Simulation summary

Compound & Symmetry & System & Method & Remark & Result & measured \\
\hline
rhombohedral ordered SnSe0.75Te0.25 & R-3m, #166 & +1.5% (0001) biaxial strain & WC & - & calculated energy gap 0.00 eV & - \\
Mg2Nb2Ti & I4/mmm & - & DFT (r2SCAN) & without LO-TO splitting & highest optical phonon frequency at Γ 252 cm-1 & - \\
BiSbS2Br2 & P-1 & - & PET-OMAD-S+D3(BJ) (machine-learned potential) & - & bulk elastic modulus 35 GPa & - \\
orthorhombic tantalum diboride & Pmmn, #59 & same cell size and shape as WB2 & DFT (r2SCAN) & - & D(E) averaged from about 0.2 eV below to about 0.2 eV above E_F 0.459 states/eV per atom & - \\
monoclinic BiCuSrSe3 & P21/m, #11 & - & DFT (PBEsol) & - & formation energy per atom -0.86 eV atom⁻¹ & - \\
3R-molybdenum disulfide & R3m, #160 & uniaxial ε_[1-100] = +2%, ε_⊥ = 0 & GFN1-xTB (tight binding) & doubtful: it relaxed to a cell whose proportions differ from the given one's by over 8% & lowest Γ-point phonon frequency excluding acoustic modes (imaginary reported as negative) 232.4 cm-1 & - \\
trigonal Zn2Ni2NbTi & P-3m1, #164 & uniaxial ε_[1-100] = +2%, ε_⊥ = 0 & DFT (PBEsol) & - & D(E) averaged from about 0.2 eV below to about 0.2 eV above E_F 0.446 states/eV per atom; E(ε) − E(0) 4.711 meV/atom; stress along the uniaxial loading direction (positive for tension) 5.641 GPa & - \\
hexagonal PdY3Mg3Si2 & P-62m, #189 & - & DFT (PBEsol) & - & volume 20.9 Å³ per atom & - \\
VTl2F4 & I4/mmm & +2.4% biaxial strain in the (001) plane & HISS & - & volume 17.9 Å³ per atom & - \\
trigonal Cu2ScLaO4 & P-3m1, #164 & - & DFT (PBEsol) & - & formation energy per atom -2.23 eV atom⁻¹ & - \\
TaMoGe2Si2 & Amm2 & - & hybrid DFT (HSE06) & - & calculated energy gap 0.00 eV & - \\
triclinic RbAsCl3F & P1, #1 & - & DFT (r2SCAN) & - & Γ-point frequency of the computational cell's topmost phonon branch 635.9 cm-1; formation energy referenced to the C2 phases of RbAsF4 and RbAsCl4 -3.818 meV/atom & - \\
rhombohedral ordered Mg0.5Zn0.5Te & R3m, #160 & -0.75% (0001) biaxial strain & hybrid DFT (HSE06) & - & calculated energy gap 2.33 eV & - \\
monoclinic Ir2Ru4WTa & C2/m, #12 & - & PET-MAD-S 1.6 (machine-learned potential) & - & formation energy per atom -0.28 eV atom⁻¹ & - \\
cubic Be4S3O & P-43m, #215 & - & DFT (PBEsol) & - & volume 12.1 Å³ per atom & - \\
rhombohedral ordered HfGa0.5Al1.5 & R-3m, #166 & - & DFT (r2SCAN) & - & out-of-plane (c-axis) ρλ product 41.64 10⁻¹⁶ Ω m² & - \\
hexagonal SnCuHf & P63mc, #186 & +2% [1-100] uniaxial strain & DFT (r2SCAN) & - & D(E) averaged from about 0.2 eV below to about 0.2 eV above E_F 0.351 states/eV per atom; E(ε) − E(0) 3.558 meV/atom; stress along the uniaxial loading direction (positive for tension) 3.022 GPa & - \\
rhombohedral ZrSnI6 & R-3, #148 & - & HSEsol & without LO-TO splitting & highest optical phonon frequency at Γ 167 cm-1 & - \\
BSe & R-3m & - & r²SCAN+D4 & - & volume 16.3 Å³ per atom & - \\
B2 LiPd & - & - & DFT (r2SCAN) & - & volume 13.0 Å³ per atom & volume = 13.19 Å³/atom (diffraction) \\
NaBe4Sb3 & R-3m & - & PET-OMat-S (machine-learned potential) & - & volume 20.5 Å³ per atom & - \\
trigonal ordered Mg0.25Zn0.75Se & P3m1, #156 & - & DFT (PBEsol) & - & volume 23.3 Å³ per atom & - \\
HgNi & Pm-3m & - & TPSS & - & D(E) averaged from about 0.2 eV below to about 0.2 eV above E_F 0.605 states/eV per atom; mean Fermi speed 5.527 10⁵ m/s & - \\
trigonal Nb2Ta3CN4 & P3m1, #156 & - & SCAN & - & D(E) averaged from about 0.2 eV below to about 0.2 eV above E_F 0.287 states/eV per atom & - \\
Mn2CoPt & P4/mmm & - & optB86b-vdW & - & D(E) averaged from about 0.4 eV below to about 0.4 eV above E_F 1.381 states/eV per atom; degree of spin polarisation around E_F 33.86 %; maximum local spin moment 1.555 Bohr magnetons; formation energy referenced to the Pm-3m phases of Co3Pt and Mn3Pt -6.579 meV/atom & - \\
MgCd2Sn & P4/mmm & - & DFT (r2SCAN) & doubtful & mean Fermi speed 12.50 10⁵ m/s & - \\
tetragonal Au2SrO4 & I41/a, #88 & - & HISS+SOC & - & calculated minimum vertical band gap 4.149 eV & - \\
tetragonal V2LuLaO8 & I-4m2, #119 & - & DFT (LDA) & - & calculated energy gap 2.85 eV & - \\
chalcopyrite cadmium silicon arsenide & I-42d, #122 & - & DFT (PBEsol) & - & elastic modulus C44 43.81 GPa; ν_H 0.294; aggregate compressional wave velocity V_P 4.665 km s⁻¹; transverse acoustic velocity v_T in polycrystalline form 2.520 km s⁻¹; elastic-constant Debye temperature T_D 291.3 K & - \\
tetragonal PtBa3O4 & I4/mmm, #139 & +1% (001) biaxial strain & hybrid DFT (HSE06) & without LO-TO splitting & highest optical phonon frequency at Γ 614 cm-1 & - \\
orthorhombic Pt3ZrSc2 & Immm, #71 & - & SevenNet-l3i5 (machine-learned potential) & - & polycrystalline shear modulus in the Voigt-Reuss-Hill approximation 28.61 GPa; Young's modulus (Voigt–Reuss–Hill average) 80.54 GPa; ν_H 0.408; aggregate compressional wave velocity V_P 4.085 km s⁻¹; transverse acoustic velocity v_T in polycrystalline form 1.612 km s⁻¹; elastic-constant Debye temperature T_D 202.9 K & - \\
trigonal calcium nitride & P-3m1, #164 & +1.2% (10-10) biaxial strain & TPSSh & - & calculated minimum vertical band gap 2.455 eV; E(ε) − E(0) 0.563 meV/atom; mean biaxial stress (tension positive) 0.567 GPa & unstrained Ca3N2 (α, anti-bixbyite, Ia-3): band gap = 1.55 eV \\